Computed values

When orthorhombic YRuCu [Imma, orthorhombic] (+2% equibiaxial strain in (001)) is calculated with HISS, the DOS near EF (about ±0.2 eV) is 0.454 states/eV per atom, the E(ε) − E(0) is 8.300 meV atom⁻¹ and the average in-plane stress (tensile positive) is 3.875 GPa.
We ran HSE06 on Co4Al3Ge [P4/mmm] and found that its DOS near EF (about ±0.2 eV) is 0.261 states/eV per atom, its near-EF spin polarization is 9.32 % and its largest local spin magnetic moment μ_spin is 0.976 μB.
When cubic YZrZn₂ [Fm-3m, cubic] is calculated with PBEsol, the DOS near EF (about ±0.2 eV) is 1.091 states/eV per atom, the Fermi-surface average of vF is 2.355 10⁵ m/s, the Hill-averaged shear modulus GH is 33.96 GPa, the VRH-averaged elastic modulus E is 90.17 GPa, the elastic constant C11 is 111.5 GPa and the elastic constant C12 is 75.08 GPa.
We ran r2SCAN on rhombohedral Y₂RuTe [R-3m, rhombohedral] and found that its DOS near EF (about ±0.2 eV) is 0.455 states/eV per atom.
We ran MS-PBEl on orthorhombic Nb₂CuSi₂ [Immm, orthorhombic] and found that its DOS near EF (about ±0.2 eV) is 0.435 states/eV per atom.
We ran r2SCAN+D3(BJ)-ATM on TiRu5Si4 [P4/mmm] and found that its DOS near EF (about ±0.2 eV) is 0.267 states/eV per atom.
When orthorhombic Nb₂N [Pnnm, orthorhombic] is calculated with HISS+SOC, the DOS near EF (about ±0.2 eV) is 0.366 states/eV per atom.
We ran r2SCAN+rVV10 on hexagonal NbWSe₂Te₂ [P-6m2, hexagonal] and found that its DOS near EF (about ±0.2 eV) is 0.698 states/eV per atom.
When rhombohedral CoWF₆ [R-3, rhombohedral] is calculated with MVS, the DOS near EF (about ±0.2 eV) is 0.347 states/eV per atom, the near-EF spin polarization is -100 % and the largest local spin magnetic moment μ_spin is 2.700 μB.
We ran rMS-RPBEl on tetragonal ScPdCuGe₂ [I-4m2, tetragonal] (-2.4% equibiaxial strain in (001)) and found that its DOS near EF (about ±0.2 eV) is 0.357 states/eV per atom, its E(ε) − E(0) is 8.599 meV atom⁻¹ and its average in-plane stress (tensile positive) is -3.651 GPa.
When orthorhombic In₃AlNSb₃ [Amm2, orthorhombic] (+3% shear deformation between [010] and [001]) is calculated with HSE06, the DOS near EF (about ±0.2 eV) is 0.151 states/eV per atom, the E(ε) − E(0) is 2.468 meV atom⁻¹ and the shear stress τ is 0.906 GPa.
We ran optB88-vdW on tetragonal MnRh₂Al₃ [P4/mmm, tetragonal] (-1.5% equibiaxial strain in (001)) and found that its DOS near EF (about ±0.2 eV) is 0.309 states/eV per atom, its near-EF spin polarization is -10.88 % and its largest local spin magnetic moment μ_spin is 2.389 μB.
We ran optB86b-vdW on rhombohedral Ga₄AlN₂As₃ [R3m, rhombohedral] (+0.5% equibiaxial strain in (0001)) and found that its DOS near EF (about ±0.2 eV) is 0.109 states/eV per atom.
When MAX-phase Zr₂InN (+0.75% equibiaxial strain in (0001)) is calculated with HSE06, the DOS near EF (about ±0.2 eV) is 0.335 states/eV per atom, the E(ε) − E(0) is 1.307 meV atom⁻¹ and the average in-plane stress (tensile positive) is 1.851 GPa.
We ran LDA on orthorhombic NbVW₂ [Cmmm, orthorhombic] and found that its DOS near EF (about ±0.2 eV) is 0.708 states/eV per atom and its Fermi-surface average of vF is 5.424 10⁵ m/s.
When tetragonal Au₂CoSnS₄ [I-42m, tetragonal] is calculated with AM05, the DOS near EF (about ±0.2 eV) is 0.635 states/eV per atom.
When rhombohedral NiAu₂In₄ [R-3m, rhombohedral] is calculated with optB86b-vdW, the DOS near EF (about ±0.2 eV) is 0.419 states/eV per atom.
Experiment gives unstrained Co2FeSi (L2_1 full Heusler, Fm-3m) an ordered moment of 2.6 μB (for Fe, 300 K, XMCD at L2). We ran rSCAN on Heusler Co₂FeSi (+0.75% equibiaxial strain in (001)) and found that its DOS near EF (about ±0.2 eV) is 0.202 states/eV per atom, its Fermi-surface average of vF is 8.051 10⁵ m/s, its near-EF spin polarization is 43.03 % and its largest local spin magnetic moment μ_spin is 3.100 μB.
When trigonal HfZrN₂ [P-3m1, trigonal] is calculated with LAK, the DOS near EF (about ±0.2 eV) is 0.261 states/eV per atom.
We ran PBEsol+SOC on hexagonal Ni₃Sn and found that its DOS near EF (about ±0.2 eV) is 0.584 states/eV per atom.
When tetragonal Hf₂Zr₃Ga [P4/mmm, tetragonal] is calculated with rSCAN, the DOS near EF (about ±0.2 eV) is 1.172 states/eV per atom.
We ran HSE06 on Hf4Cr [I4/m] (on the lattice of Hf4W) and found that its DOS near EF (about ±0.2 eV) is 0.704 states/eV per atom.
When rhombohedral GeSiCSn [R3m, rhombohedral] is calculated with AM05, the DOS near EF (about ±0.2 eV) is 0.044 states/eV per atom.
We ran HSEsol on A15 Cr₃Pt [Pm-3n, cubic] and found that its DOS near EF (about ±0.2 eV) is 0.962 states/eV per atom.
We ran BLYP on rhombohedral Zr₂GaP [R-3m, rhombohedral] and found that its DOS near EF (about ±0.2 eV) is 0.330 states/eV per atom and its Fermi-surface average of vF is 3.376 10⁵ m/s.
When orthorhombic GeTa₃C₃Sn [Amm2, orthorhombic] is calculated with vdW-DF-cx, the DOS near EF (about ±0.2 eV) is 0.387 states/eV per atom.
We ran mBEEF on Ta2Se3 [P21/m] (+1.2% biaxial strain in the (100) plane) and found that its DOS near EF (about ±0.2 eV) is 0.430 states/eV per atom.
We ran PBEsol on cubic WRu₂Zn [Fm-3m, cubic] (at a pressure of 7.5 GPa) and found that its DOS near EF (about ±0.2 eV) is 0.153 states/eV per atom and its Fermi-surface average of vF is 5.352 10⁵ m/s.
When tetragonal Ti₂W [I4/mmm, tetragonal] is calculated with r2SCAN+SOC, the DOS near EF (about ±0.2 eV) is 1.584 states/eV per atom and the Fermi-surface average of vF is 2.662 10⁵ m/s.
When ThSi2-type BaGe₂ is calculated with PBEsol+SOC, the DOS near EF (about ±0.2 eV) is 0.362 states/eV per atom.
We ran r2SCAN+SOC on tetragonal PdNi₂Al [P4/mmm, tetragonal] (at a pressure of 5 GPa) and found that its DOS near EF (about ±0.2 eV) is 0.610 states/eV per atom, its largest local spin magnetic moment μ_spin is 0.413 μB and its maximum absolute m_orb over all atomic sites is 0.026 μB.
When rhombohedral Zr₃C₂ [R-3c, rhombohedral] is calculated with HSE06, the DOS near EF (about ±0.2 eV) is 0.418 states/eV per atom.